Q: What does SevenNet-l3i5 (machine-learned potential) give for Ni1 Pt1 Te10 [C2/m, No. 12]?
A: The cell volume per atom is 30 Å³ per atom.

Task: estimate the MGGAC result for Co2 Ni2 Ru1 Si10 [R3m, No. 160] (under 3 GPa).
Answer: DOS near EF (about ±0.4 eV) 0.245 states/eV per atom

Task: estimate the SOGGA result for As2 O6 Ra1 [P-31m, No. 162] (uniaxial [1-100] strain of +2.4%, laterally clamped).
Answer: electron band mass 0.40 mₑ

Q: What does r2SCAN give for Bi1 Fe1 Na2 O4 [P2/m, No. 10] (remark: doubtful)?
A: The electron band mass is 2.74 mₑ.

Q: What does optB86b-vdW+U give for Ca2CrSbO6 [C2/m] (spins up-up-down)?
A: The largest atomic spin magnetic moment is 2.879 Bohr magnetons and the ΔE relative to the FM-initialised state is 5.030 meV per Cr atom.
Measurements on Ca2CrSbO6 (P21/c) find an ordered moment of 2.6 μB (for Cr, low-temperature neutron powder diffraction).

Q: What does r2SCAN give for Co1 Fe1 Si1 [P63/mmc, No. 194] (with the lattice vectors of FeCoGa)?
A: The net magnetic moment μ is 1.2 μ_B/atom.

Task: estimate the rev-vdW-DF2 result for Br2 Pd1 S6 [P-1, No. 2] (remark: doubtful).
Answer: calculated energy band gap 0.9 eV

Q: What does SevenNet-l3i5 (machine-learned potential) give for RbZn2I5 [C2]?
A: The cell volume per atom is 45 Å³ per atom.

Q: What does PBEsol give for Co2 Fe1 Nb2 [Immm, No. 71]?
A: The calculated energy band gap is 0.0 eV.

Task: estimate the PET-OMat-S (machine-learned potential) result for Al1 Cu1 [R-3m, No. 166].
Answer: formation enthalpy -0.1 eV atom⁻¹
Measurements on Al1 Cu1 (C2/m) find a formation enthalpy of -9.8 kcal/mol, or -0.212 eV/atom (298 K).

Task: estimate the MACE-MPA-0 (machine-learned potential) result for O1 S1 Sr1 [Imm2, No. 44] (remark: doubtful: it relaxed to a cell whose proportions differ from the given one's by over 8%).
Answer: cell volume per atom 22 Å³ per atom

Task: estimate the HSE06+BSE result for C6H6IP [P21/m, No. 11] (under 1 GPa).
Answer: ground-state direct-exciton binding energy 1.151 eV and optical gap (lowest bright exciton) 2.719 eV

Task: estimate the r2SCAN result for Rh2O3(II)-type indium oxide (shear strain of +2.4% between the [001] and [010] directions).
Answer: calculated minimum direct band gap 1.544 eV
Experimentally, unstrained In2O3 (Ia-3) has a band gap of 2.7 eV.

Q: What does SevenNet-0 (machine-learned potential) give for Rh3AgCu2Al2 [Pmmm]?
A: The cell volume per atom is 14 Å³ per atom.

Q: What does HSE06+D3 give for C18H16Cl2N4Pd [P-1, No. 2] (under 1 GPa) (remark: doubtful)?
A: The harmonic average of the effective mass of holes over crystal directions is 2.160 mₑ.

Q: What does HSE06 give for Ca2 Te3 Y1 [P-3m1, No. 164]?
A: The elastic stiffness coefficient c33 is 74.45 GPa, the elastic stiffness coefficient c44 is 39.12 GPa, the ν_VRH is 0.248, the longitudinal wave velocity of the polycrystalline aggregate is 4.154 km/s, the transverse elastic wave velocity in the polycrystal is 2.404 km/s and the Debye temperature derived from elastic moduli is 253.2 K.